Computed values

Calculations on In3Ti5 in P4/mmm with DFT (r2SCAN) yield a bulk modulus of 101 GPa. Calculations on Bi4InSe7 in C2/m with r2SCAN+rVV10 yield a bulk modulus of 37 GPa. With r2SCAN+rVV10, we obtain for Y3CsO5 in Pnma a bulk modulus of 80 GPa. Calculations on PtY2Ge in P21/m with DFT (PBEsol) yield a bulk modulus of 97 GPa. Calculations on Sm2Mo2C3 in P21/c with DFT (r2SCAN) yield a bulk modulus of 158 GPa. Calculations on Al2BiP in I-42d with DFT (r2SCAN) yield a bulk modulus of 64 GPa. Calculations on ZnY3N in Pm-3m with DFT (PBEsol) yield a bulk modulus of 89 GPa. Calculations on TiFeAl in Amm2 with DFT (r2SCAN) yield a bulk modulus of 129 GPa. With DFT (r2SCAN), we obtain for MgY3 in P63/mmc a bulk modulus of 39 GPa. Calculations on Mg2ScSbO6 in R3 with DFT (r2SCAN) yield a bulk modulus of 172 GPa. Calculations on CuC32N8F16 in P-1 with DFT (r2SCAN) yield a bulk modulus of 7 GPa. Calculations on Al24Ga7MnN32 in Cm with DFT (r2SCAN) yield a bulk modulus of 206 GPa. With r2SCAN+rVV10, we obtain for In6Se3S2 in R-3m a bulk modulus of 43 GPa. With DFT (r2SCAN), we obtain for Fe3GeTe2 in P63/mmc a bulk modulus of 39 GPa. With DFT (r2SCAN), we obtain for Sr2CrMoO6 in I4/m a bulk modulus of 180 GPa. Calculations on Ta3Zr2Si4 in Pnma with DFT (r2SCAN) yield a bulk modulus of 189 GPa. Calculations on Bi4TeS2 in R-3m with r2SCAN+D4 yield a bulk modulus of 36 GPa. Calculations on HgMgTe2 in I-42d with r2SCAN+rVV10 yield a bulk modulus of 41 GPa. With DFT (r2SCAN), we obtain for Ru4LaGe6 in I-42m a bulk modulus of 153 GPa. With DFT (r2SCAN), we obtain for Li7Nb12O24 in P-1 a bulk modulus of 124 GPa. Calculations on ErFeRu in Imma with DFT (r2SCAN) yield a bulk modulus of 137 GPa. Calculations on rock-salt PbPo with DFT (r2SCAN) yield a bulk modulus of 39 GPa. With DFT (r2SCAN), we obtain for AuBiO2 in P21/m a bulk modulus of 62 GPa. Calculations on NbLaN2 in P63/mmc with DFT (r2SCAN) yield a bulk modulus of 214 GPa. Calculations on Hf4Zr6Ga3Sb3 in P-62m with DFT (PBEsol) yield a bulk modulus of 124 GPa. Calculations on In26TlP27 in F-43m with r2SCAN+rVV10 yield a bulk modulus of 70 GPa. Calculations on IrMoTi2 in Fm-3m with r2SCAN+rVV10 yield a bulk modulus of 226 GPa. With r2SCAN+rVV10, we obtain for Ga2Ag2SeS3 in C2 a bulk modulus of 67 GPa. Calculations on V2MnK3O8 in C2/m with r2SCAN+U yield a bulk modulus of 51 GPa. With r2SCAN+rVV10, we obtain for tetragonal FeS a bulk modulus of 33 GPa. In the lab, FeS (P-62c) shows a bulk modulus of 82 GPa (300 K, compression data). Calculations on C14 Co2Mg in P63/mmc with DFT (r2SCAN) yield a bulk modulus of 124 GPa. With r2SCAN+rVV10, we obtain for Ni2TiMgSb2 in I-42d a bulk modulus of 119 GPa.